## LiBaLaWO6 (Pc), ion: O, by: vacancy, directions: 1
HSE06 (on a learned potential's structures, which DFT didn't relax again where its forces were small, with any size correction from that potential's own relaxations, and in HSE06's lattice) results
O vacancy migration barrier along the lowest-energy path (HSE06): 1.29 eV

## Pd2Ta5Mo2N6 (P3m1)
r2SCAN+rVV10 results
net spin moment: 0.00 Bohr magnetons per atom

## Li3InSiTeSe4 (P2_1)
r2SCAN results
calculated direct band gap: 2.20 eV

## NiNb4Se8 (P6_3/mmc)
r2SCAN results
cell volume per atom: 20.4 A^3/atom

## Ir2OsAs2S4 (P21/c), no spin
r2SCAN results
cell volume per atom: 16.4 A^3/atom

## Bi3IrSi4Te12 (R3)
r2SCAN+rVV10 results
remark: with spin-orbit coupling
formation energy with respect to competing phases: 61 meV per atom

## FeCoSi (Pnma), (101) surface
r2SCAN results
work function φ: 4.62 eV

## YZr36Ni11N12 (Pmm2)
r2SCAN results
cell volume per atom: 16.4 A^3/atom

## Ba24Sb7(BO3)8F (Cm)
HSEsol results
ΔEf: -2.49 eV per atom

## Ni4N (Pm-3m), (210) surface
r2SCAN results
surface formation energy: 1.93 J/m²

## Pd2AlO6 (Pbcn)
r2SCAN results
ΔEf: -1.14 eV per atom

## BiFeCl4 (P4/nnc)
r2SCAN results
cell volume per atom: 28.9 A^3/atom

## TmYBi2 (R-3m), (10-14) surface, slab: large
RPBE results
adsorption energy of COOH calculated with the RPBE functional: -0.23 eV
adsorption energy of HCOO calculated with the RPBE functional: -2.07 eV
difference in adsorption energies ΔΔE_ads(COOH − HCOO) at the RPBE level: 1.840 eV

## LiDyO2 (R-3m)
HSE06 results
remark: 4f levels left out
calculated direct band gap: 6.44 eV

## NaZr3N3H (Pm-3m)
r2SCAN results
mass per unit volume: 5.92 g cm⁻³
E_coh: 5.33 eV per atom
electronic DOS g(EF): 0.388 per eV per atom

## Co3Ir (P2_1/m)
r2SCAN results
maximum local magnetic moment: 2.01 μB
spontaneous magnetization: 1.50 T
abs(P(EF)): 41 %
magnetic energy difference ΔE = E_other − EFM (lowest-energy other order): 37.3 meV per magnetic atom

## Mg3Ta4O12F2 (C2/c), (100) surface plane
r2SCAN results
E_vac − E_VBM: 8.94 eV

## Bi2Pt2AuTe4 (P-3m1)
r2SCAN+D4 results
cell volume per atom: 25.8 A^3/atom

## WSi2P4 (R3m)
HSE06 results
calculated bandgap energy: 1.09 eV

## NaCrMo2O8 (C2/c)
r2SCAN+U results
net spin moment: 0.00 Bohr magnetons per atom

## Cr3Nb9S16 (P-3m1), (0001) surface plane
r2SCAN results
r2SCAN molecular adsorption energy of CH4: -0.43 eV

## Ti2W3N5 (Amm2)
r2SCAN results
net spin moment: 0.00 Bohr magnetons per atom

## TiZnAl17As19 (P1), (41-1) surface plane
r2SCAN results
r2SCAN molecular adsorption energy of H2: -0.41 eV

## gallium orthotantalate (I4_1md)
HSE06 results
calculated bandgap energy: 4.07 eV
expt.: GaTaO4 (P2/c): band gap = 4.61 eV (powder, diffuse reflectance)

## K3NaHf2Te6 (C2/m)
the study of doping limits (r2SCAN+rVV10, against HSE06's band edges) results
E_pin(p-type) − E_VBM: 0.01 eV
EC − EF at the n-type doping limit: -0.04 eV

## Hf3Ti3N5 (Cm)
r2SCAN results
mass per unit volume: 9.82 g cm⁻³
formation energy with respect to competing phases: 55 meV per atom
E_coh: 6.95 eV per atom
electronic DOS g(EF): 0.44 per eV per atom

## SrCoAl (P4/nmm)
r2SCAN results
bulk modulus B: 37 GPa

## BaHgO2 (R-3m)
r2SCAN results
elastic shear modulus: 11 GPa
Young's modulus E: 30 GPa

## Na2Ca3Al2F14 (I213)
HSE06 results
calculated direct band gap: 9.65 eV

## Mn4Pd (I4/m)
r2SCAN results
bulk modulus B: 97 GPa

## AgTiNbO5 (P2_1/m), (011) surface plane, on: cation
r2SCAN results
E_ads(NH3) on a metal or metalloid ion: -1.05 eV

## Ca2MgTeO6 (P21/c), (011) surface
r2SCAN results
surface formation energy: 1.45 J/m²